{"formula": "Pd (palladium)", "case": "(111)-oriented surface, 15.7 Å thick", "xc": "RPBE", "work function [eV]": 4.88, "lab value": "work function 5.55 eV ((111) face)"}
{"formula": "2H delafossite copper(I) gallium oxide", "case": "neutral missing Cu atom, 32-atom simulation cell, -1% equibiaxial strain parallel to (0001)", "xc": "DFT-PBE", "computed widest band gap in the vicinity of the Fermi level [eV]": 1.198, "computed gap between the highest occupied and lowest unoccupied levels [eV]": 0.000, "lab value": "undoped CuGaO2 (Pna21): band gap 1.47 eV (powder, diffuse reflectance absorption edge)"}
{"formula": "matlockite-type BaFCl (100)", "case": "4.3 Å thick", "xc": "DFT-PBEsol", "ionization potential (IP) [eV]": 7.26}
{"formula": "2H-tungsten telluride", "case": "isolated sheet, 1-layer", "xc": "optB88-vdW", "electron effective mass m* [mₑ]": 0.33}
{"formula": "rock-salt CdTe", "sg": "Fm-3m", "case": "(110) surface, 6.4 Å film", "xc": "DFT-PBE", "D(E) averaged from about 0.2 eV below to about 0.2 eV above EF [states/eV per atom]": 0.420}
{"formula": "Al₂PSb", "sg": "P-4m2", "case": "Te substitutional on Sb, sublattice concentration 1/8", "xc": "DFT-PBE", "length of lattice vector a [angstrom]": 4.125, "c-axis length [angstrom]": 5.890, "average bond length at the dopant site (4 nearest neighbors) [angstrom]": 2.737, "relative change in mean atomic volume [%]": -0.309}
{"formula": "In₃GaN₄", "sg": "P3m1", "case": "Mg substitutional on Ga, sublattice concentration 1/4", "xc": "DFT-PBE", "length of lattice vector a [angstrom]": 3.505, "c-axis length [angstrom]": 11.36, "average bond length at the dopant site (4 nearest neighbors) [angstrom]": 2.149, "relative change in mean atomic volume [%]": 0.586}
{"formula": "Ga₃AlAs₃Sb", "sg": "Pmm2", "xc": "PW91", "volume per atom [Å³/atom]": 25.1}